Computed values

RhCuTe4 in P2/m, +0.8% uniaxial strain along [100]
functional: DFT-PBEsol
volume: 23.8 Å³/atom

LaC2 in Fmmm, #69
functional: MACE-MPA-0 (machine-learned potential)
volume: 17.2 Å³/atom
observed: LaC2 (I4/mmm): volume 16.95 Å³/atom (diffraction)

Pd7In in I4/mmm
functional: AM05
volume: 15.0 Å³/atom

monoclinic Ga2Se3, +3% biaxial strain in the (010) plane
functional: DFT-PBEsol
volume: 25.5 Å³/atom
observed: unstrained Ga2Se3 (Cc): volume 24.56 Å³/atom (diffraction)

PtSe2 in Fd-3m, #227
functional: PET-OMAD-S (machine-learned potential)
volume: 23.2 Å³/atom
observed: PtSe2 (P-3m1): volume 20.18 Å³/atom (diffraction)

BiLa4SbO4 in Cmmm, #65
functional: DFT-PBEsol
volume: 22.5 Å³/atom

GeSi5N8 in F-43m, #216, at 4 GPa
functional: PET-OMAD-S (machine-learned potential)
volume: 8.4 Å³/atom

PtHfGe in P-62m, #189
functional: DFT-PBEsol
volume: 16.6 Å³/atom

Ag2InGaSSe3 in P1
functional: HISS
volume: 25.4 Å³/atom

Al2InP2As in P3m1, #156, +1.5% biaxial strain in the (10-10) plane
functional: PET-MAD-S 1.6 (machine-learned potential)
volume: 23.4 Å³/atom

Ga2S2Se in Imm2, #44
functional: DFT (LDA)
volume: 21.3 Å³/atom

Ga3NAs2 in Imm2, #44
functional: optB88-vdW
volume: 19.5 Å³/atom

MgPb2S3 in Immm
functional: DFT-r2SCAN
volume: 23.8 Å³/atom

Cd5Y in F-43m, #216
functional: BLYP
volume: 26.2 Å³/atom

Cu2AgZn in P4/mmm
functional: MACE-MPA-0 (machine-learned potential)
volume: 14.1 Å³/atom

PbHg2ZnTeS3 in Pmm2
functional: DFT-PBEsol
volume: 27.9 Å³/atom

SnZn2GeP4 in I-4, #82
functional: vdW-DF3-opt1
volume: 21.2 Å³/atom

Pt2Si in P-62m, #189
functional: DFT-r2SCAN
volume: 14.6 Å³/atom
observed: Pt2Si (I4/mmm): volume 15.49 Å³/atom (diffraction)

ZnPdYLa in Amm2, #38
functional: DFT-PBEsol
volume: 23.8 Å³/atom

Mo3S2SeTe3 in Cm, #8, at 6 GPa
functional: r²SCAN+D3(BJ)
volume: 20.0 Å³/atom

D022 InPd3, at 2.5 GPa
functional: vdW-DF2
volume: 17.8 Å³/atom

Y2CuS3 in P-3m1, #164
functional: DFT-r2SCAN
volume: 19.7 Å³/atom

CdP2 in Pna21, -1.2% biaxial strain in the (001) plane
functional: DFT-r2SCAN
volume: 23.1 Å³/atom
observed: unstrained CdP2 (Pna21): volume 23.07 Å³/atom (diffraction)

FrLuSe2 in R-3m, +0.8% biaxial strain in the (10-10) plane
functional: SCAN+rVV10
volume: 31.7 Å³/atom